SO₃ (sulfur(VI) oxide) (P2₁/c) was studied in DD-PBE0+SOC, where its theoretical min. direct gap equals 10.22 eV.
MgHfN2 (R-3m) was studied in AM05, where its theoretical min. direct gap equals 2.276 eV.
InAlPAs (R3m) (under biaxial strain of +3% in the (0001) plane) was studied in PET-OMat-S (machine-learned potential), where its V/N equals 26 Å^3/atom.
TiCrN2 (P4/mmm) was studied in HSE06 (remark: doubtful: the cell and its end members may not have kept one structure), where its energy of mixing ΔE_mix (reference states: TiN and CrN, both in space group Fm-3m) equals -9.298 meV/atom.
Within r2SCAN, BaSeBr (Immm) is found to have a V/N of 37 Å^3/atom.
Within TM, AgZn₂AlS₄ (I-42m) is found to have a hole effective mass (harmonic mean over directions) of 0.649 m_0.
BaSrSc₄S₄Se₄ (C222) (at a pressure of 4 GPa) was studied in r2SCAN, where its lowest zone-centre optic mode frequency (negative when imaginary) equals -64.62 1/cm.
Within PBEsol, MgSiN₂ (magnesium silicon nitride) (I-42d) (at a pressure of 15 GPa) is found to have a static k value of 9. Experiment gives MgSiN2 (Pna21) at ambient pressure a static permittivity of 10 (powder).
Within SevenNet-0 (machine-learned potential), La₇Zn (Fm-3m) is found to have a compression modulus of 27 GPa.
Within rev-vdW-DF2, Zr₂TiTe₆ (C2/m) is found to have an average DOS within approximately ±0.2 eV of the Fermi level of 0.350 states/eV per atom.
Zr₂Pt₂Se₇Te (P3m1) was studied in optB86b-vdW, where its theoretical bandgap energy equals 0.0 eV.
Within GFN1-xTB (tight binding), Ga₆NP₄As (P3m1) is found to have a GH of 35.44 GPa, a Young's modulus (Voigt–Reuss–Hill average) of 90.64 GPa, a second-order elastic constant C11 of 122.3 GPa, a second-order elastic constant C12 of 47.76 GPa, a second-order elastic constant C13 of 35.69 GPa and a second-order elastic constant C33 of 132.0 GPa.
Hf2TiTe3H6 (Cm) was studied in r2SCAN, where its frequency of the highest optical mode at Γ in the computed cell equals 1315 1/cm and its energy of mixing ΔE_mix (reference states: HfTeH₂ and TiTeH₂, both in space group R3m) equals 8.331 meV/atom.
Within r2SCAN, MoVS₂Se₂ (P3m1) (at a pressure of 3 GPa) is found to have an average DOS within approximately ±0.2 eV of the Fermi level of 0.158 states/eV per atom, a near-EF spin polarization of -62.48 % and a maximum site-projected spin moment of 0.990 Bohr magnetons.
Within rVV10, TiTeSe4 (C2/m) (remark: doubtful: the gap is so narrow that the bands may be crossed or inverted) is found to have a theoretical bandgap energy of 0.1 eV.
Within PBEsol, Ti₂V₂N₃ (C2/m) (remark: doubtful: the average over energy may be far from the value at the Fermi level itself, and can even change the other way) is found to have an average DOS within approximately ±0.2 eV of the Fermi level of 0.515 states/eV per atom.
Within PBEsol, Cr₄N (Cmmm) (remark: doubtful: it relaxed to a cell whose proportions differ from the given one's by over 8%) is found to have a heat of formation of -0.2 eV/atom.
KTlH₂I₄ (I422) was studied in PBEsol, where its second-order elastic constant C33 equals 14.33 GPa, its second-order elastic constant C44 equals 4.88 GPa, its isotropic Poisson ratio (VRH) equals 0.294, its longitudinal wave speed cL in a polycrystal equals 2.128 km/s, its S-wave velocity of the polycrystalline material equals 1.149 km/s and its θD from the mean sound velocity equals 119.8 K.
Cd₉Li (P4/mmm) was studied in PBEsol, where its V/N equals 20 Å^3/atom.
Within HSE06, CaMg₃La₂ (P4/mmm) is found to have a theoretical bandgap energy of 0.0 eV.
Within r2SCAN, PtAlGe (F-43m) (keeping the PtAlSn lattice) is found to have an average DOS within approximately ±0.2 eV of the Fermi level of 0.352 states/eV per atom and an average Fermi velocity of 8.893 10⁵ m/s.
Within r2SCAN, Cd₂SbAsS₄Br₂ (Cm) is found to have a mass density of 4.753 g/cm³, a ⟨dNN⟩ of 2.535 angstrom, a unit-cell edge length a of 13.08 angstrom, a lattice constant b of 3.859 angstrom, a lattice parameter c of 9.825 angstrom and an angle β between the conventional lattice vectors a and c of 91.86 degrees.
rhombohedral elemental antimony (R-3m) (under biaxial strain of -1% in the (11-20) plane) was studied in LDA, where its elastic strain energy equals 1.705 meV/atom and its avg. in-plane stress (+ = tension) equals -0.937 GPa.
PdAg₅ (Cmmm) was studied in r2SCAN (remark: without LO-TO splitting), where its top zone-centre optical mode equals 174 1/cm.
MoIr₄Al₃ (P4/mmm) was studied in r2SCAN (remark: without LO-TO splitting), where its top zone-centre optical mode equals 375 1/cm.
Within PBEsol, AgGa₂Ge (P4/mmm) is found to have a V/N of 18 Å^3/atom.
Within HSE06+D3, ordered In₀.₅Al₀.₅Cl₃ (C2) (under biaxial strain of -0.5% in the (001) plane) is found to have a unit-cell edge length a of 6.194 angstrom, a lattice constant b of 10.72 angstrom, a lattice parameter c of 6.396 angstrom, a mass density of 2.924 g/cm³, a ⟨dNN⟩ of 2.351 angstrom and a minimum first-shell distance around Cl of 2.324 angstrom.
Within r2SCAN, ZnCdSSe (Cm) (at a pressure of 1.5 GPa) (remark: without LO-TO splitting) is found to have a top zone-centre optical mode of 307 1/cm.
CrGe₂ (Fmmm) was studied in PET-OMat-S (machine-learned potential), where its V/N equals 14 Å^3/atom.
In5AsSb4 (R3m) was studied in r2SCAN, where its V/N equals 34 Å^3/atom.
Within r2SCAN, Y₃Ir₂Pd (P4/mmm) is found to have a mass density of 10.27 g/cm³, a ⟨dNN⟩ of 2.962 angstrom, a unit-cell edge length a of 3.397 angstrom, a lattice parameter c of 10.61 angstrom and a mean Pd-site bond distance (CN = 14) of 3.206 angstrom.
PbZn₃TeSe₃ (Pm) was studied in r2SCAN, where its heat of formation equals -0.6 eV/atom.